cubic ScCoPtGa [F-43m, No. 216], (110) facet, film thickness 6.5 Å / DFT-PBEsol (remark: doubtful) / maximum local spin moment: 0.000 Bohr magnetons
Ti4SnTe8 [F-43m] / DFT-HSE06 / maximum local spin moment: 0.511 Bohr magnetons
cubic Mg₃VO₄ [Pm-3m, No. 221] / HLE17 (remark: doubtful: the run may have ended in a false, metastable or unconverged electronic or spin state) / maximum local spin moment: 0.610 Bohr magnetons
beta-erbium disilicate / DFT-r2SCAN (remark: doubtful: the cell isn't fully relaxed) / maximum local spin moment: 2.921 Bohr magnetons [expt.: ordered moment = 6.61 μB (for Er, at 0.32 K, by neutron diffraction, on a powder)]
orthorhombic CuSiO₃ (copper metasilicate) [Pmma, No. 51] / SCAN+rVV10 (remark: not the ground state) / maximum local spin moment: 0.719 Bohr magnetons
tetragonal PuOI [P4/nmm, No. 129] / OFR2 / maximum local spin moment: 4.968 Bohr magnetons
orthorhombic Mn₂ZrWO₈ [Cmmm, No. 65], (010) facet, film thickness 10.5 Å / GAM (remark: not the ground state) / maximum local spin moment: 3.839 Bohr magnetons
FeVO4 [I-4m2] / MS1 / maximum local spin moment: 3.954 Bohr magnetons [expt.: FeVO4 (P-1): ordered moment = 4.51 μB (for Fe, the largest of three sites, along the ellipse's major axis, at 2 K, by neutron diffraction)]
monoclinic MnN₄H₈Cl₂ (bis(hydrazine)manganese(II) chloride) [C2/m, No. 12] / PBEsol+SOC / maximum local spin moment: 4.445 Bohr magnetons / largest absolute orbital contribution to an atom's magnetic moment: 0.002 Bohr magnetons
rhombohedral BaVF₆ [R-3m, No. 166], (11-20) facet, film thickness 11.1 Å / DFT-PBEsol / maximum local spin moment: 0.949 Bohr magnetons
MnFe3Se4 [P-42m] / DFT-r2SCAN / maximum local spin moment: 3.868 Bohr magnetons
LiTiSi₂O₆ pyroxene, (001) facet, film thickness 5.0 Å / HSE12 / maximum local spin moment: 0.139 Bohr magnetons
tetragonal RbMnCl₂Br [I4/mcm, No. 140] / SOGGA / maximum local spin moment: 4.292 Bohr magnetons
L12 CrPt₃, (311) facet, film thickness 7.0 Å / DFT-PBEsol (remark: doubtful: the result may have an error that comes from the set-up or the analysis) / maximum local spin moment: 2.965 Bohr magnetons
GdPdSb, (10-10) film, ≈8 Å thick, Pd → Ni substitution at the outermost Pd sites / DFT-HSE06 / maximum local spin moment: 7.130 Bohr magnetons
trigonal RbMgCrF₆ [P312, No. 149] / mBEEF / maximum local spin moment: 2.906 Bohr magnetons
orthorhombic VSe₂ (vanadium diselenide) [Cmce, No. 64], sheet, 4-layer slab / HSE06+D3(BJ) / maximum local spin moment: 1.354 Bohr magnetons
monoclinic KFeAgF₆ [C2, No. 5], (100) facet, film thickness 8.8 Å / DFT-PBEsol (remark: doubtful: the cells may be in different spin or electronic states, so their differences needn't come from the stated change) / maximum local spin moment: 3.684 Bohr magnetons
VSnS4 [Pmn21], sheet, 1 layer / r2SCAN+D3(BJ) / maximum local spin moment: 1.128 Bohr magnetons
tetragonal Rb₂MoOBr₅ [I4mm, No. 107] / DFT-PBEsol / maximum local spin moment: 0.438 Bohr magnetons
monoclinic Na₂CrF₄ [P2₁/c, No. 14], (010) facet, film thickness 4.7 Å / DFT-r2SCAN / maximum local spin moment: 3.193 Bohr magnetons
tetragonal Sr₂FeAlO₆ [P4/mmm, No. 123] / HISS / maximum local spin moment: 3.252 Bohr magnetons
Sc7Rh2Se2, (010) film, about 14 Å thick (on the ordered crystal's own axes), with Co for the outermost Rh / DFT-r2SCAN / maximum local spin moment: 0.512 Bohr magnetons
corundum-type vanadium(III) oxide, (11-20) facet, film thickness 4.8 Å / HISS / maximum local spin moment: 1.714 Bohr magnetons
WMo₄S₄Se₆, Sb_Se center (site 1 of 6) in a sheet, on 1 of 12 sublattice sites / MS1 / maximum local spin moment: 0.145 Bohr magnetons
Ba3SrTa2O9 [P63/m], neutral Sr-on-Ta antisite, 30-atom cell / DFT-r2SCAN (remark: doubtful) / maximum local spin moment: 0.817 Bohr magnetons
double perovskite La₂FeCoO₆ [R-3, No. 148] / r2SCAN+rVV10 / maximum local spin moment: 3.870 Bohr magnetons
Sr2Mn2SnO8 [C2/m], (110) surface, 15.5 Å film / r2SCAN+rVV10 / maximum local spin moment: 2.618 Bohr magnetons
rhombohedral NaNdSe₂ [R-3m, No. 166] / DFT-r2SCAN (remark: doubtful: the cell isn't fully relaxed) / maximum local spin moment: 2.714 Bohr magnetons
Li3RuO4 [P2/c] / r2SCAN-L / maximum local spin moment: 1.840 Bohr magnetons
tetragonal SrMnSn [P4/nmm, No. 129] / DFT-PBEsol / maximum local spin moment: 3.756 Bohr magnetons
hexagonal MnBr₂ (manganese bromide) [P6₃mc, No. 186] / r2SCAN+rVV10 / maximum local spin moment: 4.518 Bohr magnetons [expt.: MnBr2 (trigonal, P-3m1): ordered moment = 5 μB (for Mn, 1.35 K)]